First-principles data

crystal & symmetry & case & functional & remark & result & measured \\
\hline
LuAlBr4Cl2 & C2 & - & r2SCAN+D3(BJ)-ATM+SOC & - & formation energy -1.97 eV per atom & - \\
YPdAg4 & F-43m & - & optB86b-vdW & - & formation energy -0.24 eV per atom & - \\
CdMg4S4Se & I-4m2 & -1.5% biaxial strain in the (110) plane & r2SCAN & - & energy relative to the unstrained cell 1.830 meV/atom; mean in-plane stress, positive in tension -0.834 GPa & - \\
BaAu3 & R-3m & - & r2SCAN & doubtful & mean Fermi velocity 7.840 10⁵ m/s & - \\
NaMg2InSe2S2 & Fmm2 & - & PBEsol & - & formation energy -1.05 eV per atom & - \\
vanadium aluminum carbide MAX phase & P6_3/mmc & -1.5% biaxial strain in the (10-10) plane & PBEsol & - & volume 11.4 Å³ per atom & - \\
TiCo2Ni & P4/mmm & - & AM05 & - & volume 11.0 Å³ per atom & - \\
Mg3HgSe2Te2 & P3m1 & - & r2SCAN & - & hole mass (harmonic mean over directions) 0.284 m_e & - \\
PbSnZn2Te4 & C2/m & - & r2SCAN+SOC & doubtful: it includes the strain energy of another functional's geometry & formation energy -0.25 eV per atom & - \\
LiBaSF & P4/nmm & - & r2SCAN & - & electron effective mass 0.71 electron masses & - \\
KLi2Sb & R-3m & - & HSE06 & - & electron effective mass 0.23 electron masses & - \\
ZrTiSe4 & C2/m & - & r2SCAN+SOC & - & density of states within about 0.2 eV of the Fermi level 0.108 states/eV per atom & - \\
Ni3C & R-3c & - & PBEsol & - & volume 9.5 Å³ per atom & - \\
ScInAl2N4 & P-4m2 & - & SevenNet-0 (machine-learned potential) & - & formation energy -1.04 eV per atom & - \\
Na4SrP2 & R-3m & - & DD-r2SCANH & - & calculated smallest direct gap 2.010 eV & - \\
AgSnSb & F-43m & +2.25% uniaxial strain along [001], other dimensions held & HISS+SOC & - & energy relative to the unstrained cell 3.423 meV/atom; uniaxial stress, positive in tension 1.797 GPa & - \\
Sc2MoAl2Ga & C2/m & +3.6% shear strain between [010] and [100] & AM05 & - & density of states within about 0.2 eV of the Fermi level 0.777 states/eV per atom & - \\
TaNbW10 & P-1 & - & PBEsol & without LO-TO splitting & highest zone-center phonon 253 cm⁻¹ & - \\
YScIn2N4 & P4mm & -2% biaxial strain in the (001) plane & PBEsol & - & energy relative to the unstrained cell 9.839 meV/atom; mean in-plane stress, positive in tension -6.340 GPa & - \\
HfScTi2P2 & P4mm & - & LDA & - & density of states within about 0.4 eV of the Fermi level 0.614 states/eV per atom & - \\
magnesium telluride (MgTe) & F-43m & +1.6% biaxial strain in the (001) plane & HSE06 & - & calculated band gap 3.14 eV & unstrained MgTe (F-43m): band gap = 3.5 eV (quoted in the Experimental column of Table 1) \\
MoCuAl4 & P4/mmm & - & MACE-MPA-0 (machine-learned potential) & doubtful: it relaxed to a cell whose proportions differ from the given one's by over 8% & formation energy 0.03 eV per atom & - \\
NaHClF & Pmn2_1 & - & r2SCAN+D3(BJ)-ATM & - & formation energy -1.89 eV per atom & - \\
TiW2Pt & Ama2 & - & mBEEF & - & formation energy -0.34 eV per atom & - \\
Al4P3N & P-43m & - & PBEsol & - & formation energy -0.63 eV per atom & - \\
Sn2SSeTe2 & P3m1 & - & optB86b-vdW & - & density of states within about 0.2 eV of the Fermi level 0.359 states/eV per atom & - \\
Sc2PbSnO6 & R3 & - & PBEsol & - & bulk modulus 146 GPa & - \\
PdNiCuSn & I-4m2 & - & HSE06 & - & calculated band gap 0.00 eV & - \\
α-O & C2/m & at 3 GPa & r2SCAN+D3(BJ) & - & largest spin moment on one atom 0.658 μB & - \\
MoBr6 & P-31m & - & PET-MAD-S 1.6+D3(BJ) (machine-learned potential) & - & lowest optical phonon at the zone centre (negative if imaginary) 46.20 cm⁻¹ & - \\
Ca2InGaN2 & P4mm & - & HSE06 & - & density of states within about 0.2 eV of the Fermi level 0.109 states/eV per atom & - \\
Sr4CdS5 & I4/mmm & - & SevenNet-l3i5+D3(BJ) (machine-learned potential) & - & shear modulus (Hill average) 29.25 GPa; Young's modulus (Hill average) 74.58 GPa; elastic constant C11 91.97 GPa; elastic constant C12 46.73 GPa; elastic constant C13 25.55 GPa; elastic constant C33 117.2 GPa & - \\